Computed values

When Li3Al3SbAsTe2Br2 (Pmm2) is calculated with HSE06 hybrid DFT, the calculated direct band gap is 1.91 eV. When Mg2Sc2Hf2O9 (P-3c1) is calculated with HSE06 hybrid DFT, the calculated direct band gap is 6.33 eV, the theoretical density is 6.12 g/cm³ and the E_compound − E_competing phases is 68 meV atom⁻¹. When GeO2 (Pbcn) is calculated with HSE06 hybrid DFT, the calculated direct band gap is 4.07 eV, the calculated Eg (with SOC) is 4.07 eV, the theoretical density is 6.29 g/cm³ and the E_compound − E_competing phases is 20 meV atom⁻¹. In the lab, GeO2 (phase not stated) shows a density of 4.228 g/cm³ (given as specific gravity). In the lab, GeO2 (rutile, P42/mnm) shows a band gap of 4.6 eV and a band gap of 4.68 eV (10 K, optical absorption). When Cs3TiF7 (P4/mbm) is calculated with HSE06 hybrid DFT, the calculated direct band gap is 5.14 eV. When Ag1 Be4 O7 V1 (P6_3mc) is calculated with HSE06 hybrid DFT, the calculated direct band gap is 2.24 eV and the calculated Eg (with SOC) is 2.17 eV. When natisite-type Li2TiGeO5 is calculated with HSE06 hybrid DFT, the calculated direct band gap is 5.84 eV. We ran HSE06 hybrid DFT on Ca7H12F2 (C2/m) and found that its calculated direct band gap is 2.95 eV. We ran HSE06 hybrid DFT on Ag3 Nb1 Se4 (P-43m) and found that its calculated direct band gap is 2.58 eV and its calculated Eg (with SOC) is 2.16 eV.